Simulation summary

DFT (r2SCAN) predicts that Ga$_{2}$AuAgBa [#44] has a density of 8.323 g/cm³, a mean distance to the nearest neighbour of 2.795 Å, a lattice constant a of 4.653 Å, a lattice constant b of 4.676 Å, a lattice constant c of 10.67 Å and a mean distance from the Ag site to its 4 nearest neighbours of 2.705 Å.
DFT (PBEsol) predicts that Ga$_{3}$Ni$_{3}$Co$_{3}$ZrHf$_{2}$ [#44] has a density of 10.43 g/cm³, a mean distance to the nearest neighbour of 2.583 Å, a lattice constant a of 4.233 Å, a lattice constant b of 12.70 Å, a lattice constant c of 5.983 Å and a mean distance from Hf to its 8 nearest neighbours of 2.587 Å.
DFT (r2SCAN) gives PdZrSi$_{2}$ [#166] a density of 6.496 g/cm³, a mean distance to the nearest neighbour of 2.528 Å, a lattice constant a of 4.002 Å, a lattice constant c of 14.03 Å and a mean distance from the Pd site to its 6 nearest neighbours of 2.445 Å.
DFT (r2SCAN) predicts that AlTiPt6 [P4/mmm] has a density of 17.37 g/cm³, a mean distance to the nearest neighbour of 2.753 Å, a lattice constant a of 3.907 Å, a lattice constant c of 7.799 Å and a mean distance from the Al site to its 12 nearest neighbours of 2.768 Å.
DFT (r2SCAN) gives GaAlBaPo$_{4}$ [#23] a density of 6.590 g/cm³, a mean distance to the nearest neighbour of 2.877 Å, a lattice constant a of 6.921 Å, a lattice constant b of 8.799 Å, a lattice constant c of 8.854 Å and a mean distance from Al to its 4 nearest neighbours of 2.739 Å.
DFT (r2SCAN) predicts that AgCd$_{3}$Ta$_{6}$ [#38] has a density of 13.62 g/cm³, a mean distance to the nearest neighbour of 2.827 Å, a lattice constant a of 4.773 Å, a lattice constant b of 4.773 Å, a lattice constant c of 16.39 Å and a mean distance from the Cd site to its 14 nearest neighbours of 3.134 Å.
hybrid DFT (HSE06) gives LaPbS$_{2}$F [#129] a density of 5.863 g/cm³, a mean distance to the nearest neighbour of 2.650 Å, a lattice constant a of 4.105 Å, a lattice constant c of 14.43 Å and a mean distance from the Pb site to its 4 nearest neighbours of 2.542 Å.
DFT (r2SCAN) gives Ga$_{3}$La$_{2}$Sr [#123] a density of 5.750 g/cm³, a mean distance to the nearest neighbour of 3.264 Å, a lattice constant a of 3.815 Å, a lattice constant c of 11.40 Å and a mean distance from the Sr site to its 8 nearest neighbours of 3.376 Å.
DFT (r2SCAN) predicts that ZnLi$_{2}$Si [#216] has a density of 3.299 g/cm³, a mean distance to the nearest neighbour of 2.599 Å, a lattice constant a of 6.001 Å and a mean distance from the Zn site to its 8 nearest neighbours of 2.599 Å.
hybrid DFT (HSE06) gives TiCu$_{3}$LiS$_{4}$ [#215] a density of 3.687 g/cm³, a mean distance to the nearest neighbour of 2.322 Å, a lattice constant a of 5.521 Å and a mean distance from the S site to its 5 nearest neighbours of 2.368 Å. As measured, it has a = 5.506 Å (single crystal, 293 K, single-crystal X-ray diffraction).
DFT (r2SCAN) gives Au$_{4}$BP [#123] a density of 13.72 g/cm³, a mean distance to the nearest neighbour of 2.471 Å, a lattice constant a of 4.014 Å, a lattice constant c of 6.232 Å and a mean distance from the Au site to its 10 nearest neighbours of 2.776 Å.
DFT (r2SCAN) gives AuZn$_{2}$Y$_{2}$Ca [#107] a density of 6.503 g/cm³, a mean distance to the nearest neighbour of 3.061 Å, a lattice constant a of 5.087 Å, a lattice constant c of 21.53 Å and a mean distance from the Zn site to its first shell of neighbours of 3.304 Å.
DFT (r2SCAN) gives ordered CsCuClI$_{0.5}$Br$_{0.5}$ [#38] a density of 4.345 g/cm³, a mean distance to the nearest neighbour of 2.690 Å, a lattice constant a of 7.498 Å, a lattice constant b of 4.385 Å, a lattice constant c of 15.59 Å and a mean distance from Br to its 2 nearest neighbours of 2.485 Å.
DFT (PBEsol) gives GdCoSi [P4/nmm] a density of 7.924 g/cm³, a mean distance to the nearest neighbour of 2.510 Å, a lattice constant a of 3.901 Å, a lattice constant c of 6.729 Å and a mean distance from the Gd site to its 8 nearest neighbours of 2.915 Å. As measured, it has a = 3.975, c = 6.746 Å (powder X-ray diffraction).
DFT (r2SCAN) predicts that MoHf$_{2}$ [#123] has a density of 12.80 g/cm³, a mean distance to the nearest neighbour of 2.869 Å, a lattice constant a of 3.362 Å, a lattice constant c of 10.39 Å and a mean distance from the Hf site to its first shell of neighbours of 3.150 Å.
DFT (r2SCAN) gives ZnCa$_{4}$Se$_{5}$ [#166] a density of 4.196 g/cm³, a mean distance to the nearest neighbour of 2.888 Å, a lattice constant a of 4.112 Å, a lattice constant c of 50.30 Å and a mean distance from the Ca site to its 6 nearest neighbours of 2.946 Å.
DFT (r2SCAN) predicts that ordered Mg$_{0.2}$Hg$_{0.8}$Te [#160] has a density of 6.916 g/cm³, a mean distance to the nearest neighbour of 2.832 Å, a lattice constant a of 4.641 Å and a mean distance from the Mg site to its 4 nearest neighbours of 2.808 Å.
DFT (PBEsol) gives Sr2Ir3Au [R-3m] a density of 13.68 g/cm³, a mean distance to the nearest neighbour of 2.873 Å, a lattice constant a of 5.422 Å, a lattice constant c of 13.57 Å and a mean distance from the Au site to its 6 nearest neighbours of 2.750 Å.
DFT (r2SCAN) predicts that zinc-blende magnesium selenide [#216] (+1% biaxial strain parallel to (110)) has a density of 3.238 g/cm³, a mean distance to the nearest neighbour of 2.577 Å, a shortest distance from Se to its first shell of neighbours of 2.577 Å, a longest distance from Se to its first shell of neighbours of 2.586 Å and a strain normal to the (110) plane of -0.850 %. In experiments on unstrained MgSe (phase not stated), the density is 4.21 g/cm³.
DFT (r2SCAN) gives GaScCu$_{2}$Se$_{4}$ [#121] a density of 5.042 g/cm³, a mean distance to the nearest neighbour of 2.443 Å, a lattice constant a of 5.763 Å, a lattice constant c of 11.06 Å and a mean distance from the Sc site to its 4 nearest neighbours of 2.590 Å.
r²SCAN+rVV10 gives GeBrI [C2/m] a density of 4.739 g/cm³, a mean distance to the nearest neighbour of 2.806 Å, a lattice constant a of 14.78 Å, a lattice constant b of 4.127 Å, a lattice constant c of 7.078 Å and a β of the conventional cell of 114.9 °.
DFT (r2SCAN) predicts that NaAuCdSiS2Se2 [P1] has a density of 4.934 g/cm³, a mean distance to the nearest neighbour of 2.324 Å, a lattice constant a of 5.191 Å, a lattice constant b of 5.984 Å, a lattice constant c of 7.230 Å and a mean distance from the Au site to its 4 nearest neighbours of 2.783 Å.
DFT (PBEsol) gives Lu$_{4}$O [#221] a density of 11.30 g/cm³, a mean distance to the nearest neighbour of 2.556 Å, a lattice constant a of 4.721 Å and a mean distance from the Lu site to its first shell of neighbours of 3.012 Å.
DFT (PBEsol) gives magnesium oxide [#87] a density of 2.364 g/cm³, a mean distance to the nearest neighbour of 1.931 Å, a lattice constant a of 8.110 Å, a lattice constant c of 3.443 Å and a mean distance from the Mg site to its 4 nearest neighbours of 1.980 Å. As measured, MgO (periclase, Fm-3m) has a density of 3.56 g/cm³.
DFT (r2SCAN) predicts that Al$_{5}$As$_{2}$Bi$_{3}$ [#160] has a density of 5.359 g/cm³, a mean distance to the nearest neighbour of 2.588 Å, a lattice constant a of 4.302 Å, a lattice constant c of 52.87 Å and a mean distance from the Bi site to its 4 nearest neighbours of 2.698 Å.
DFT (r2SCAN) gives ordered Ta$_{0.5}$Nb$_{0.5}$As$_{0.5}$Sb$_{0.5}$ [#7] a density of 10.07 g/cm³, a mean distance to the nearest neighbour of 2.673 Å, a lattice constant a of 5.076 Å, a lattice constant b of 5.084 Å, a lattice constant c of 6.526 Å and a β of the conventional cell of 112.9 °.
r²SCAN+rVV10 predicts that PtSnHfSe$_{3}$S$_{3}$ [#1] has a density of 6.428 g/cm³, a mean distance to the nearest neighbour of 2.471 Å, a lattice constant a of 6.165 Å, a lattice constant b of 6.303 Å, a lattice constant c of 6.307 Å and a mean distance from S to its 3 nearest neighbours of 2.515 Å.
DFT (r2SCAN) predicts that InAgMg [#216] has a density of 5.993 g/cm³, a mean distance to the nearest neighbour of 2.812 Å, a lattice constant a of 6.493 Å and a mean distance from the Ag site to its 8 nearest neighbours of 2.812 Å.
hybrid DFT (HSE06) gives Pb$_{2}$BaO$_{3}$ [#74] a density of 7.125 g/cm³, a mean distance to the nearest neighbour of 2.273 Å, a lattice constant a of 6.244 Å, a lattice constant b of 8.041 Å, a lattice constant c of 11.13 Å and a mean distance from the Pb site to its 3 nearest neighbours of 2.197 Å.
DFT (r2SCAN) predicts that Pb$_{2}$CdSeTe$_{2}$ [#119] has a density of 5.823 g/cm³, a mean distance to the nearest neighbour of 2.912 Å, a lattice constant a of 4.802 Å, a lattice constant c of 21.29 Å and a mean distance from the Pb site to its 4 nearest neighbours of 3.053 Å.
DFT (r2SCAN) predicts that InGaPBi [Cc] has a density of 6.246 g/cm³, a mean distance to the nearest neighbour of 2.524 Å, a lattice constant a of 8.676 Å, a lattice constant b of 8.674 Å, a lattice constant c of 7.340 Å and a β of the conventional cell of 125.2 °.
DFT (r2SCAN) predicts that Pd$_{2}$MgSr [#166] has a density of 5.810 g/cm³, a mean distance to the nearest neighbour of 2.781 Å, a lattice constant a of 4.554 Å, a lattice constant c of 15.51 Å and a mean distance from the Pd site to its 7 nearest neighbours of 2.796 Å.